{"compound": "Tm2Ni2In", "space_group": "Cmmm", "system": "(010) surface", "method": "RPA, on RPBE's structures", "CO adsorption energy E_ads calculated within the random-phase approximation (RPA) [eV]": -1.72}
{"compound": "Cu4Si", "space_group": "I4/m", "method": "r2SCAN meta-GGA", "total magnetic moment per atom [μ_B/atom]": 0.00}
{"compound": "lanthanum digermanide (LaGe2)", "space_group": "Cmmm", "system": "(111) face", "method": "RPBE", "H adsorption energy (RPBE) [eV]": 0.02, "OH adsorption energy (RPBE) [eV]": -0.90, "RPBE-calculated ΔE_ads(H) − ΔE_ads(OH) [eV]": 0.92}
{"compound": "TiTaN", "space_group": "P3m1", "system": "(01-11) face, slab: large", "method": "RPBE", "O adsorption energy (RPBE) [eV]": -2.996}
{"compound": "gamma-indium(III) sulfide", "method": "the RPA on parting layers (on PBEsol's orbitals, with r2SCAN+rVV10's spacing and relaxation)", "exfoliation energy in the random phase approximation [meV/Å²]": 15.7}
{"compound": "K24Ag7LaF48", "space_group": "P-1", "method": "r2SCAN meta-GGA", "density [g/cm³]": 3.39, "formation energy with respect to competing phases [meV atom⁻¹]": 9, "atomization energy per atom [eV per atom]": 3.58}
{"compound": "Ir2Sn3", "space_group": "P63/mmc", "method": "r2SCAN meta-GGA", "volume per atom [Å³/atom]": 20.6}
{"compound": "spinel MgSc2Se4", "space_group": "Fd-3m", "method": "HSE06 hybrid DFT", "calculated smallest direct gap [eV]": 2.02, "measured": "optical gap 2.3 eV (a weak edge, below a stronger one near 2.8 eV, at 295 K, from a Tauc plot of absorption, on a powder)"}